Computed values

- chromium(III) oxide chloride (CrOCl), two-dimensional (2D) nanosheet: r²SCAN ionization energy 6.5 eV
- ScInGaAlO₆ (space group R3, no. 146), +3% biaxial strain in the (0001) plane: PBE calculated smallest direct gap 2.787 eV
- InGaAsSb (space group R3m, no. 160), +2.4% biaxial strain in the (0001) plane: PBE+D3(BJ) volume 30 Å³ per atom
- LaBiTi2O6 (space group P4/mmm), at 12 GPa: PW91 density of states within about 0.2 eV of the Fermi level 0.555 states/eV per atom
- ZrGeSi₂O₈ (space group I4̄, no. 82), +1.5% biaxial strain in the (001) plane: SevenNet-0+D3(BJ) (machine-learned potential) volume 9 Å³ per atom
- Rb₂InGaSe₄ (space group I4̄2m, no. 121): LDA lowest optical phonon at the zone centre (negative if imaginary) 63.65 cm⁻¹
- spinel MgGa2O4 (space group Fd-3m), -2% biaxial strain in the (001) plane: SevenNet-0 (machine-learned potential) volume 11 Å³ per atom
- γ-gallium(II) selenide (space group R3m, no. 160), +3% biaxial strain in the (0001) plane, other dimensions held: PBE+D3(BJ) mean distance to the nearest neighbour 2.485 Å, shortest distance from Ga to its first shell of neighbours 2.457 Å, longest distance from Ga to its first shell of neighbours 2.513 Å
- PbSi₂CGe₂ (space group P3m1, no. 156): LDA (remark: doubtful: the cells may differ in a second way, such as a distortion that only some of them made, so their differences needn't come from the stated change) density of states within about 0.2 eV of the Fermi level 0.325 states/eV per atom
- GeS (space group R3m): PBE lowest optical phonon at the zone centre (negative if imaginary) 125.9 cm⁻¹
- CdCu₂O₃ (space group P3m1, no. 156): RPBE formation energy -0.5 eV per atom
- ZrVS₄ (space group P6̄m2, no. 187), +1% biaxial strain in the (0001) plane, other dimensions held: HSE03 magnetic moment 0.2 μB per atom
- HfTiCSi (space group R3m): PBE+SOC density of states within about 0.2 eV of the Fermi level 0.410 states/eV per atom, mean Fermi velocity 4.656 10⁵ m/s
- Sn₂S₂SeTe (space group P3m1, no. 156): PBE+D3(BJ) volume 25 Å³ per atom
- In3GaTe4 (space group I422), -3% biaxial strain in the (110) plane: PET-MAD-S 1.6 (machine-learned potential) volume 31 Å³ per atom
- NiMn (space group P4/mmm): LDA (remark: doubtful: the run may have ended in a false, metastable or unconverged electronic or spin state) density of states within about 0.4 eV of the Fermi level 1.181 states/eV per atom, largest spin moment on one atom 2.154 μB
- AgIn₂N (space group P4/mmm, no. 123): PBEsol volume 24 Å³ per atom
- FeMn₂CGa (space group P4/mmm, no. 123): PET-OMat-S (machine-learned potential) lowest optical phonon at the zone centre (negative if imaginary) 153.0 cm⁻¹
- TiNbO₄ (space group I4₁md, no. 109): PET-OMat-S (machine-learned potential) shear modulus (Hill average) 80.40 GPa, Young's modulus (Hill average) 212.4 GPa, elastic constant C11 412.4 GPa, elastic constant C12 32.64 GPa, elastic constant C13 137.3 GPa, elastic constant C33 343.6 GPa
- cuprite dicopper oxide, +6.75% shear strain between [001] and [110]: HSE06 calculated band gap 1.9 eV; vs experiment: unstrained Cu2O (cuprite, Pn-3m): band gap = 2.0 eV
- BiSbTe₃, two-dimensional (2D) nanosheet, -0.75% uniaxial strain in its plane, at right angles to a shortest lattice vector: HSE06@PBE calculated band gap 1.2 eV
- HfTaNb₂C₄ (space group Cmmm, no. 65): MACE-MPA-0 (machine-learned potential) volume 12 Å³ per atom
- Pb₂ZrNbO₆ (space group Fm3̄m, no. 225), +0.8% biaxial strain in the (001) plane: PBE calculated band gap 0.0 eV
- PtCo₂NiSi₈ (space group R3m, no. 160): SevenNet-l3i5 (machine-learned potential) lowest optical phonon at the zone centre (negative if imaginary) 45.81 cm⁻¹
- Cu2ZnSnSe4 (space group I-42m), -1.2% biaxial strain in the (001) plane: PBE energy relative to the unstrained cell 1.500 meV/atom, mean in-plane stress, positive in tension -0.818 GPa
- antifluorite dimagnesium silicide: PBE0@PBE calculated band gap 1.2 eV; vs experiment: band gap = 0.77 eV (extrapolated to 0 K)
- alpha-germanium monotelluride (space group R3m, no. 160), +2.25% biaxial strain in the (0001) plane, other dimensions held: PBE mean distance to the nearest neighbour 2.882 Å, shortest distance from Te to its first shell of neighbours 2.882 Å, longest distance from Te to its first shell of neighbours 2.882 Å
- CsRbCl2 (space group P-3m1): B3PW91 calculated band gap 6.8 eV
- stannous oxide (SnO), two-dimensional (2D) nanosheet, +2% biaxial strain in its plane: SevenNet-0 (machine-learned potential) (remark: without LO-TO splitting) highest zone-center phonon 394 cm⁻¹
- Pb₂TiRuO₆ (space group Pmm2, no. 25), -0.8% biaxial strain in the (001) plane: PBE magnetic moment 0.1 μB per atom
- Nb3TiO8 (space group Cmmm): MACE-MPA-0 (machine-learned potential) lowest optical phonon at the zone centre (negative if imaginary) 66.63 cm⁻¹
- ScTaPd6 (space group P4/mmm), -3% uniaxial strain along [110]: PBEsol lattice constant a 3.869 Å, lattice constant c 7.967 Å, density 12.04 g/cm³, mean distance to the nearest neighbour 2.689 Å, shortest distance from Ta to its first shell of neighbours 2.689 Å, longest distance from Ta to its first shell of neighbours 2.782 Å